formula & symmetry & system & method & remark & result & experiment \\
\hline
eta2-CuAl & - & uniaxial strain ε = +4.5% along [001] & r2SCAN & - & atomic volume 14.0 Å^3/atom & unstrained CuAl (C2/m): volume = 14.03 Å³/atom (diffraction) \\
ZrN & P6$_3$/mmc & - & LAK & - & heat of formation -1.79 eV per atom & ZrN (Fm-3m): formation enthalpy = -87 kcal/mol (298 K) \\
CsGaS2-mC16 & C2/c & +1% uniaxial strain along [010], other dimensions held & PBE & - & elastic strain energy 0.013 meV per atom; uniaxial stress (tension positive) 0.185 GPa & - \\
chalcopyrite InCuS$_2$ & - & - & PET-OMat-S (machine-learned potential) & - & atomic volume 21.7 Å^3/atom & volume = 21.22 Å³/atom (diffraction) \\
GeSb$_2$Se$_4$ & I$\bar{4}$m2 & under 1 GPa & RPBE & - & atomic volume 26.9 Å^3/atom & - \\
AlScN$_2$ & P$\bar{4}$m2 & - & PBEsol & - & elastic-constant Debye temperature T$_D$ 601.2 K & - \\
Mo$_2$Se$_3$Te & P3m1 & uniaxial strain ε = -0.75% along [0001] & PBE+D3(BJ) & - & frequency of the lowest Γ-point optical mode (negative values denote imaginary frequencies) 32.54 1/cm & - \\
ReMoTe$_4$ & P$\bar{6}$m2 & under 3 GPa & HSEsol & - & net spin moment 0.17 μB/atom & - \\
AlIn$_7$P$_7$As & Pm & +1.5% biaxial (001) strain at constant perpendicular cell length & MACE-MPA-0 (machine-learned potential) & - & elastic strain energy 5.894 meV per atom; avg. in-plane stress (+ = tension) 2.329 GPa & - \\
AlSc$_4$YN$_6$ & Pm & - & PBEsol & - & lattice parameter along the a axis 5.530 Å; lattice constant b 3.167 Å; lattice constant c 7.761 Å; mass per unit volume 4.641 g cm⁻³; average nearest-neighbor distance ⟨d$_{NN}$⟩ 2.187 Å; lattice angle β of the conventional cell 90.53 degrees & - \\
Pt$_4$GeSi$_3$ & Cmc2$_1$ & -0.5% (001) biaxial strain & PBEsol & - & DOS near E$_F$ (about ±0.4 eV) 0.251 states/eV per atom; elastic strain energy 0.701 meV per atom; avg. in-plane stress (+ = tension) -1.370 GPa & - \\
MnRhGe & P-62m & - & LDA & - & net spin moment 1.25 μB/atom & - \\
PbZr$_4$Hf$_3$ & Pmm2 & - & PBE & - & atomic volume 23.2 Å^3/atom & - \\
Al$_2$BiLaO$_6$ & R32 & - & SevenNet-l3i5 (machine-learned potential) & - & frequency of the lowest Γ-point optical mode (negative values denote imaginary frequencies) -89.09 1/cm & - \\
Sn2GeTe3 & P-3m1 & - & PET-OMat-S (machine-learned potential) & - & atomic volume 30.8 Å^3/atom & - \\
GeSi$_5$N$_8$ & Pm & - & AM05 & doubtful & electron effective mass 0.53 mₑ & - \\
InY$_3$N$_4$ & Pm$\bar{3}$m & - & PET-MAD-S 1.6 (machine-learned potential) & - & atomic volume 14.3 Å^3/atom & - \\
CuSbSe$_2$ & P3m1 & - & MACE-MPA-0 (machine-learned potential) & - & heat of formation -0.05 eV per atom & CuSbSe2 (Pnma): formation enthalpy = -98.49 kJ/mol (powder, 298 K, EMF) \\
PtPdS$_2$ & Pmm2 & - & MACE-MPA-0 (machine-learned potential) & - & B$_0$ 108 GPa & - \\
SnZrSSe$_3$ & - & two-dimensional (2D) nanosheet, uniaxial Δa/a$_0$ = +3.6%, with a the shortest lattice vector & PBE & doubtful & elastic strain energy 7.184 meV per atom & - \\
ScBiAl2O6 & R3 & +0.8% uniaxial strain along [1-100] & PBE & doubtful & hole effective mass m$_h$* harmonically averaged over directions 1.619 mₑ & - \\
Ni$_2$PdPtSi$_4$ & Pm & - & PBEsol & doubtful: it includes the strain energy of another functional's geometry & heat of formation -0.61 eV per atom & - \\
AlLaO$_3$ & I4/mcm & - & PBE & - & heat of formation -3.27 eV per atom & La2Al2O6 (R-3c): formation enthalpy = -3588 kJ/mol (298 K) \\
Ge2BiAsTe5 & P3m1 & - & rev-vdW-DF2 & - & computed band gap 0.29 eV & - \\
Li3N-type Na$_3$N & - & - & r2SCAN & - & computed band gap 0.00 eV & - \\
Ti$_2$AlCuO$_6$ & R3 & - & PBE & - & heat of formation -2.54 eV per atom & - \\
MoTaSTe$_3$ & P3m1 & - & rVV10 & - & DOS near E$_F$ (about ±0.2 eV) 0.681 states/eV per atom & - \\
Li2NiAlO4 & C2/m & +3% biaxial strain in the (001) plane & PBEsol & - & maximum first-shell bond length around aluminum 1.959 Å; strain along the (001) plane normal -1.655 % & - \\
ReMo$_2$TaS$_8$ & P2/m & - & LDA & - & atomic volume 16.6 Å^3/atom & - \\
AlGaAs$_2$ & P3m1 & - & SevenNet-0+D3(BJ) (machine-learned potential) & without LO-TO splitting & ω$_{max}$(Γ) 304 1/cm & - \\
AlLuLa$_2$O$_6$ & Cm & - & PBE & - & mass per unit volume 6.465 g cm⁻³; average nearest-neighbor distance ⟨d$_{NN}$⟩ 2.080 Å; lattice parameter along the a axis 12.76 Å; lattice constant b 3.753 Å; lattice constant c 6.295 Å; lattice angle β of the conventional cell 101.1 degrees & - \\
GeSi$_3$ & Cm & uniaxial strain ε = +2% along [001] & SCAN & - & hole effective mass m$_h$* harmonically averaged over directions 0.269 mₑ & - \\